NbS$_8$TiW$_2$ in P3m1, no. 156, biaxial ε$_∥$ = +1%, (0001) plane | GFN1-xTB (tight binding) | computed band-gap energy 0.00 eV
HfN in P6$_3$/mmc, no. 194, +2.4% [0001] uniaxial strain | LAK | volume 12.0 Å^3/atom; vs expt.: unstrained HfN (Fm-3m): volume 11.53 Å³/atom (diffraction)
AlGaTi$_2$ in Cmmm, no. 65, +0.75% [010] uniaxial strain | PBEsol | near-Fermi-level density of states (DOS, window half-width ≈ 0.2 eV) 0.846 states/eV per atom | average v$_F$ 3.211 10⁵ m/s | E(ε) − E(0) 0.323 meV atom⁻¹ | uniaxial stress (tension positive) 0.925 GPa
HgS$_2$Te$_2$Zn$_3$ in P3m1, no. 156, biaxial ε$_∥$ = -2%, (0001) plane | PBEsol | unit-cell parameter a 4.050 Å | unit cell dimension c 27.50 Å | density 6.088 g/cc | average nearest-neighbor distance 2.435 Å | shortest Te–neighbor distance in the first coordination shell 2.561 Å | longest Te–neighbour distance in the first coordination sphere 2.768 Å